Formula, Symmetry, System, lab value, Method, Result
ThPtSn, F-43m, -, -, HSE06 with spin-orbit coupling, "E_g,dir − E_g (HSE06+SOC) 0.18 eV; HSE06 energy gap without minus with spin-orbit interaction 0.11 eV"
wurtzite LiBr, -, -, -, DFT (r2SCAN), ΔE (zinc blende − this structure) 3 meV/atom
Ba2MoO4, Immm, -, -, r2SCAN+U, density 6.52 g cm⁻³; signed distance to the hull of all other phases (positive above) 14 meV/atom; N(E_F) 0.11 per eV per atom
nitratine (NaNO3), -, -, volume 12.69 Å³/atom (diffraction), DFT (r2SCAN), atomic volume 12 Å^3/atom
LaCuAl, P-62m, (30-31)-oriented surface, -, r2SCAN+rVV10, surface energy γ 1.3 J m⁻²
TiPd3Zn2, P-3m1, -, -, DFT (r2SCAN), E_f -0.6 eV per atom
Ho3CrO6, R-3, -, -, r2SCAN+U, atomic volume 13 Å^3/atom
BaFe2TiO6, Cm, -, -, r2SCAN+U, atomic volume 12 Å^3/atom
Ba4Mn2TaSbO11F, Cm, -, -, hybrid DFT (HSE06), computed direct band gap 1.46 eV
Zr6Ti12O, R-3m, -, -, DFT (r2SCAN), compression modulus 111 GPa
SrSc2O4, Cmcm, -, -, hybrid DFT (HSE06), computed direct band gap 4.58 eV
MnFeB, C2/m, (20-1) surface, -, DFT (r2SCAN), work function φ 4.6 eV
alpha-Hg, R-3m, -, -, r2SCAN+rVV10, E_f 0.0 eV per atom
Ni2O3, R-3c, -, -, hybrid DFT (HSE06), computed band gap 0.0 eV
Ni6Cu2Ge7Si, Pm, -, -, r2SCAN+rVV10, atomic volume 13 Å^3/atom
HgGeBi2, I-42d, -, -, r2SCAN+rVV10, E_f 0.2 eV per atom
alpha-Na2PtO3, -, -, -, DFT (r2SCAN), E_f -1.3 eV per atom
SrMnN, Cmcm, -, -, DFT (r2SCAN), shear modulus μ 24 GPa; Young's modulus 62 GPa
FeAuSe2, Ibam, -, -, r2SCAN+rVV10, density 7.54 g cm⁻³; cohesion energy 3.77 eV per atom; N(E_F) 0.054 per eV per atom
AgAlTi2O6, C2/m, -, -, DFT (r2SCAN), E_f -2.8 eV per atom
MnTiN2, Pna2_1, -, -, DFT (r2SCAN), density 4.45 g cm⁻³; signed distance to the hull of all other phases (positive above) 52 meV/atom; cohesion energy 5.59 eV per atom
SrLaNi8B2, P6/mmm, -, -, "PBEsol+DMFT at 600 K with a fixed double counting, paramagnetic", "gap in the paramagnetic DMFT spectral function 0.0 eV; effective mass enhancement from dynamical mean-field theory 1.40; Sommerfeld parameter γ per f.u. in dynamical mean-field theory (DMFT) 13.8 mJ/(mol K²); largest single-axis instantaneous local moment from dynamical mean-field theory 1.01 μ_B; DMFT long-time local moment along one axis in the paramagnetic state, maximum over sites 0.10 μ_B"
FeOBr, Pca2_1, -, -, r2SCAN+U, net spin moment 0.0 Bohr magnetons per atom
In2IrO6, P42/mnm, -, -, DFT (r2SCAN), atomic volume 12 Å^3/atom